According to r2SCANh, KY2CuS4 in Cmcm has a calculated Eg (direct) of 1.904 eV.

At the PBE0@PBE level, the magnesium zinc oxide MgZn6O7 in C2/m (+2.4% strain applied along the [010] axis) shows a calculated Eg (direct) of 3.797 eV.

At the HSE06@PBE level, ordered Ga0.5Al0.5As in P3m1 (under biaxial strain of +3.6% in the (0001) plane, other dimensions fixed) shows a calculated Eg (direct) of 1.195 eV.

At the r2SCAN level, ordered AlP0.5As0.5 in P3m1 (+1% strain applied along the [11-20] axis) shows a calculated Eg (direct) of 2.585 eV.

At the HSE06@PBE level, the hafnium selenide HfSe2 in P2_1/c shows a calculated Eg (direct) of 1.692 eV. Experimentally, HfSe2 (1T, P-3m1) has a smallest direct gap of 2.02 eV (reflectivity).

According to GLLB-SC, CdAlInTe4 in I-4 has a calculated Eg (direct) of 2.087 eV.

At the PBEsol0 level, ordered Mg0.5Zn0.5Se in P3m1 shows a calculated Eg (direct) of 3.161 eV.

According to rSCAN, the thallium aluminum fluoride TlAlF4 in C2/c has a calculated Eg (direct) of 4.860 eV.